At the HSE06 hybrid DFT level, half-Heusler CaLiP shows a calculated VBM–CBM gap of 2.58 eV.
According to r2SCAN meta-GGA, IrFeSi in P-62m has a ΔEf of -0.43 eV per atom.
According to r2SCAN meta-GGA, C-type aluminum metaphosphate in Cc has an ε∞ of 2.56.
According to r2SCAN meta-GGA, Ni3Cu2O5 in C2/c has a volume per atom of 9.3 A^3/atom.
Experimentally, WB (I41/amd) has a bulk modulus of 381 GPa (powder, radial X-ray diffraction in a diamond anvil cell to 36 GPa). At the DFT (PBE) level, WB in Pnma shows a bulk modulus B of 338 GPa.
According to r2SCANh, HgBaTl2F6 in R-3 has a net magnetic moment μ of 0.00 μ_B/atom.
At the DFT (PBE) level, LiIrSn2 in Fm-3m shows a theoretical density of 10.07 g/cc, an energy relative to competing phases of 62 meV atom⁻¹, an energy of cohesion of 4.09 eV per atom and a density of states at the Fermi level of 0.38 per eV per atom.
At the HSE06 hybrid DFT level, barium zirconium selenide (BaZrSe3) in R-3 shows a calculated VBM–CBM gap of 2.58 eV.
According to r2SCAN+rVV10, RbGd(CO3)2 in C2/c has a theoretical density of 4.43 g/cc, an energy relative to competing phases of -49 meV atom⁻¹ and an energy of cohesion of 6.09 eV per atom.
At the r2SCAN meta-GGA level, IrY2Si3 in P6/mmm shows a theoretical density of 6.51 g/cc, an energy relative to competing phases of -20 meV atom⁻¹, an energy of cohesion of 5.90 eV per atom and a density of states at the Fermi level of 0.38 per eV per atom.
At the DD-RSH-CAM with spin-orbit coupling level, ordered KBa0.5Sr0.5As in P-6m2 shows a calculated VBM–CBM gap of 1.37 eV.
At the r2SCAN+rVV10 level, MgBaCl4 in I41/a shows a theoretical density of 2.97 g/cc, an energy relative to competing phases of 41 meV atom⁻¹ and an energy of cohesion of 4.14 eV per atom.